DFT results

Compound & Symmetry & Case & Theory & Computed band gap [eV] & measured \\
\hline
ordered Hf$_{0.25}$Zr$_{0.25}$Ti$_{0.5}$Se$_{2}$ & - & 2D sheet & DFT (PBE) & 0.0 & - \\
ordered Sn$_{1.5}$Ge$_{0.5}$SiN$_{4}$ & #6 & - & HSE06@PBE & 2.4 & - \\
Li$_{3}$AgH$_{8}$N$_{4}$ & #82 & biaxial ε$_{∥}$ = -1.5%, (001) plane & HSE06@PBE & 3.2 & - \\
GeC$_{3}$O$_{8}$ & #5 & - & DFT (PBEsol) & 3.9 & - \\
Hf2Sn2S7Se & Cm & - & mBJ & 1.0 & - \\
WPbO$_{5}$ & #6 & - & r2SCAN meta-GGA & 1.2 & - \\
CaCdCl4 & - & sheet & vdW-DF & 4.1 & - \\
SrHfN2 & P4/nmm & at 20 GPa & DFT (PBEsol) & 1.2 & - \\
ordered Hf$_{0.5}$Zr$_{0.5}$O$_{2}$ & #7 & 10 GPa & DFT (PBEsol) & 4.2 & - \\
ordered AlP$_{0.5}$As$_{0.5}$ & #160 & biaxial ε$_{∥}$ = -0.5%, (0001) plane & DFT (PBEsol) & 1.2 & - \\
TaZr$_{2}$HfO$_{8}$ & #115 & - & DFT (PBEsol) & 0.0 & - \\
InMo$_{3}$S$_{3}$ & #176 & - & HSE03 & 0.0 & - \\
ordered PtS$_{1.5}$Se$_{0.5}$ & #156 & - & DFT-LDA & 0.2 & - \\
Sn$_{2}$Zn$_{3}$Pt$_{3}$ & #25 & +1% strain applied along the [100] axis & DFT (PBEsol) & 0.0 & - \\
Cd$_{4}$IrSr & #51 & biaxial ε$_{∥}$ = -1.5%, (001) plane & DFT (PBEsol) & 0.0 & - \\
YLaBr$_{3}$Cl$_{3}$ & #174 & - & DFT-LDA & 3.4 & - \\
Pt$_{3}$SSe$_{5}$ & #156 & using the Sn$_{3}$SSe$_{5}$ cell parameters & PBE0 & 1.7 & - \\
zinc chloride (ZnCl$_{2}$) & #166 & - & GW (G0W0 from PBEsol) & 6.2 & - \\
cubic strontium titanate & - & uniaxial [110] strain of +1.6%, laterally clamped & GW (G0W0 from PBE) & 3.2 & unstrained SrTiO3 (Pm-3m): band gap = 3.24 eV (powder, diffuse reflectance) \\
CoNi3Si4 & R3 & +2% uniaxial strain along [0001] & LDA (VWN) & 0.0 & - \\
Al$_{3}$Rh & #221 & +1% strain applied along the [111] axis & rev-vdW-DF2 & 0.0 & - \\
ordered Ba$_{0.5}$Ca$_{0.5}$ZrO$_{3}$ & #225 & - & WC & 3.1 & - \\
sinoite (disilicon dinitride oxide) & - & -1% strain applied along the [100] axis & HSE06@PBE & 6.5 & - \\
InGaBAs$_{3}$ & #186 & - & PBE+D3(BJ) & 0.0 & - \\